compound; symmetry; case; theory; remark; calculated band gap [eV]; experiment
MgZnO2; P4/mmm; -; GW (G0W0@PBE); -; 3.75; Mg0.5Zn0.5O (alloy): band gap = 4.5 eV (film, metastable solid solution)
ordered ZnSe0.5S0.5; #156; superlattice with 2/2 periodicity; HSE06@PBE; -; 2.58; -
Pd3CoSe2Te2; #156; -; DFT-PBE; -; 0.00; -
TiSnS4; #156; -; GW (G0W0@PBE); -; 1.25; -
WSSe; -; two-dimensional (2D) nanosheet, double layer, 180° relative rotation, S facing a hollow of the other layer; hybrid DFT (HSE06); -; 1.63; -
InGaAl2P4; P-4m2; 1 + 1 superlattice; HSE06@PBE; -; 2.29; -
Al3Ga3P4As2; #8; superlattice with 2/2 periodicity; MS2; -; 1.69; -
InGaAl2N4; Pm; 1 + 1 superlattice; HSE06@PBE; -; 2.72; -
TiWAlC; P63mc; -; RPBE; -; 0.00; -
CsSnCl2Br perovskite; #123; -; DFT-PBEsol; -; 0.28; CsSnCl2Br (alloy, Pm-3m): band gap = 2.42 eV (diffuse reflectance)
ordered Ge0.25Si0.75; #156; -; r²SCAN+rVV10+SOC; -; 0.50; -
ZrHfCN; #123; -; DFT-PBE; -; 0.00; -
NbMoTiVSi4; #25; superlattice with 2/2 periodicity; DFT-PBEsol; -; 0.00; -
MoN; #194; -; vdW-DF; -; 0.00; MoN (hexagonal, ordered, P63mc): band gap = 0 eV (a metal, no gap)
GeZrO4; #7; -; hybrid DFT (HSE06); -; 5.20; -
ZnSnO2; #129; superlattice with 2/2 periodicity; r²SCAN+rVV10; -; 1.47; -
ordered In0.5Ga0.5S; -; two-dimensional (2D) nanosheet, bilayer, 180° twist, S on top of In; HSE06@PBE; -; 2.29; -
InScSTe2; -; two-dimensional (2D) nanosheet; HSEsol; -; 0.73; -
In2Ga4AsPSb4; #156; superlattice with 2/2 periodicity; DFT-PBEsol; -; 0.00; -
ordered SnS0.5Te0.5; #166; -; hybrid DFT (HSE06); doubtful: the step to a band edge, which was taken from another method's bands, may not hold here; 0.00; -
NbNI; -; two-dimensional (2D) nanosheet, 180°-twisted bilayer, I-on-I stacking; PBE+D3(BJ); -; 0.00; -
ordered In0.5Al0.5N; #156; -; HSE06@PBE; -; 1.93; In0.5Al0.5N (alloy, wurtzite, P63mc): optical gap = 2.56 eV (film, sputtered on sapphire, degenerate n-type 10^20-10^21 cm-3, Burstein-Moss shifted)
TaNbCN; #6; -; DFT-PBEsol; -; 0.00; -
ZrSnS2Se2; P3m1; -; DFT (LDA); -; 0.41; -